Calculations on a nanosheet of GeSnTe₂ (under an in-plane biaxial strain of +4%) with PET-MAD-S 1.6 (machine-learned potential) (remark: doubtful: it relaxed to a cell whose proportions differ from the given one's by over 8%; without LO-TO splitting) yield a highest Γ-point phonon frequency of 191 cm^-1. With DFT-PBEsol, we obtain for BCo₂Pd (Pnma, #62) an average volume per atom of 10.1 Å3/atom. Calculations on zinc orthostannate (Pbam, #55) with DFT-r2SCAN yield a cell parameter a of 5.198 angstrom, a b of 9.592 angstrom, a unit cell dimension c of 3.259 angstrom, a crystal density of 6.407 g/cm³, a mean distance to the closest neighbouring atom of 1.957 angstrom and a minimum first-shell coordination distance d_min of O of 1.933 angstrom. Measurements on Zn2SnO4 (spinel, Fd-3m) find a density of 6.393 g/cm³ (X-ray density). With DFT-PBE, we obtain for α-aluminum an average volume per atom of 16.3 Å3/atom. In the lab, it shows a volume of 16.60 Å³/atom (diffraction). With PBE+D3(BJ), we obtain for MoSSe (P-6m2) (+2.4% biaxial strain in the (0001) plane) a cell parameter a of 3.286 angstrom, a unit cell dimension c of 12.28 angstrom, a crystal density of 5.986 g/cm³, a mean distance to the closest neighbouring atom of 2.480 angstrom, a minimum first-shell coordination distance d_min of Mo of 2.433 angstrom and a longest center-to-vertex distance in the Mo coordination polyhedron of 2.528 angstrom. Calculations on Pt2SnSi (Pmn21) with rev-vdW-DF2 yield an average volume per atom of 17.9 Å3/atom. With PBE+U, we obtain for Co₆O₁₃Zn₄ (Fmm2, #42) a highest spin magnetic moment among all atomic sites of 2.940 μB. With PET-OMat-S (machine-learned potential), we obtain for MnFeGe2 (P21) (+1.6% uniaxial strain along [100], other dimensions held) a strain energy per atom of 2.127 meV/atom and an applied uniaxial stress (σ > 0 for tension) of 3.164 GPa. Calculations on Na2Zn (I4/mcm) with WC yield a density of states within about 0.2 eV of the Fermi energy of 0.420 states/eV per atom. With DFT-PBEsol, we obtain for GeSi₇ (R3, #146) ((0001)-plane biaxial strain: +0.8%) a strain energy per atom of 1.401 meV/atom and a mean in-plane stress (negative in compression) of 1.493 GPa. Calculations on BaCuFSe (P4/nmm, #129) with WC yield a computed smallest valence-to-conduction band gap at the same k-point of 1.566 eV. Experimentally, BaCuFSe (P4/nmm) has a band gap of 3.0 eV (P4/nmm, 298 K, bulk, undoped). Calculations on Hg2GeSe4 (Aem2) with DFT-r2SCAN (remark: doubtful: it includes the strain energy of another functional's geometry) yield a formation energy per atom of -0.20 eV atom⁻¹. With revPBE, we obtain for Ti (Fm-3m) an average volume per atom of 17.8 Å3/atom. As measured, Ti (P63/mmc) has a volume of 17.66 Å³/atom (diffraction). With DFT-PBEsol, we obtain for CaCeFe₂O₆ (R32, #155) (external pressure of 2 GPa) an average volume per atom of 10.5 Å3/atom. With DFT-PBEsol, we obtain for HgSeSnTe (Pmm2, #25) (+4.5% [010] uniaxial strain, lateral dimensions fixed) a density of states within about 0.2 eV of the Fermi energy of 0.236 states/eV per atom, an avg. Fermi velocity vF of 6.944 10⁵ m/s, a strain energy per atom of 16.01 meV/atom and an applied uniaxial stress (σ > 0 for tension) of 4.045 GPa. With DFT-PBE, we obtain for Bi₂TiZn (P3m1, #156) ((0001)-plane biaxial strain: +2.4%) a strain component in the direction normal to (0001) of -4.546 %. Calculations on CuAl (P-6m2) with DFT-r2SCAN (remark: without LO-TO splitting) yield a highest Γ-point phonon frequency of 320 cm^-1. Calculations on CoNi₃Si₈ (Pmmm, #47) (under uniaxial strain of +2.4% in the [001] direction) with GFN1-xTB (tight binding) yield a strain energy per atom of 1.822 meV/atom and an applied uniaxial stress (σ > 0 for tension) of 1.694 GPa. Calculations on AgAsSr (P6₃/mmc, #194) (under uniaxial strain of +2.4% in the [1-100] direction) with DFT (LDA) yield an average volume per atom of 23.5 Å3/atom. When unstrained AgAsSr (P63/mmc) is measured, the volume is 24.55 Å³/atom (diffraction). Calculations on N₂OTi₂ (I4/mmm, #139) with DFT-r2SCAN yield an average volume per atom of 14.2 Å3/atom. With AM05, we obtain for Al₂AsGa₂N₂P (P2, #3) (remark: doubtful) a density of states within about 0.2 eV of the Fermi energy of 0.096 states/eV per atom. Calculations on rock-salt SnSe (Fm-3m) with DFT-r2SCAN yield an average volume per atom of 27.2 Å3/atom. As measured, it has a volume of 27.27 Å³/atom (diffraction). With DFT-PBE, we obtain for Al₄As₄GaSb (R3m, #160) (-2.4% biaxial strain parallel to (0001), zero out-of-plane strain) (remark: doubtful: the gap is so narrow that the bands may be inverted) a hole effective mass (harmonic mean over directions) of 0.243 m_0. With DFT-PBEsol, we obtain for ZnSiO3 (R32) a cell parameter a of 4.916 angstrom, a unit cell dimension c of 12.77 angstrom, a crystal density of 5.271 g/cm³, a mean distance to the closest neighbouring atom of 1.838 angstrom, a minimum first-shell coordination distance d_min of O of 1.789 angstrom and a longest center-to-vertex distance in the O coordination polyhedron of 1.946 angstrom. Experimentally, ZnSiO3 (amorphous) has a density of 3.86 g/cm³ (glass). With DFT-r2SCAN, we obtain for KFeZr2F11 (C2/m) a magnetic moment per atom of 0.27 Bohr magnetons per atom. Calculations on TiSi2O6 (C222) (-1.5% biaxial strain in the (100) plane) with DFT-PBEsol yield an average electron effective mass of 2.67 m_0. With DFT-PBEsol, we obtain for Ni2AgTe4 (Fd-3m) an average volume per atom of 23.4 Å3/atom. Calculations on tantalum arsenide (P6₃/mmc, #194) with WC yield an average volume per atom of 17.2 Å3/atom. Calculations on Te₅Tl₂ (I4/m, #87) with DFT-PBEsol (remark: doubtful) yield a second-order elastic constant C44 of 5.18 GPa, a Poisson's ratio (Voigt–Reuss–Hill average) of 0.269, a longitudinal wave speed cL in a polycrystal of 2.091 km s⁻¹, a speed of sound (shear waves, polycrystal) of 1.175 km s⁻¹ and a Debye temperature (elastic) of 120.7 K. With DFT (LDA), we obtain for Na2Pt (P63/mmc) (+1% biaxial strain in the (10-10) plane) (remark: without LO-TO splitting) a highest Γ-point phonon frequency of 243 cm^-1. Calculations on AgLaZn (P-6m2, #187) (under uniaxial strain of +1% in the [11-20] direction) with DFT-PBE yield a density of states within about 0.2 eV of the Fermi energy of 0.764 states/eV per atom, a strain energy per atom of 0.373 meV/atom and an applied uniaxial stress (σ > 0 for tension) of 0.622 GPa. With DFT-PBEsol, we obtain for CeMg2Si2-type As₂BaPd₂ a density of states within about 0.2 eV of the Fermi energy of 0.423 states/eV per atom.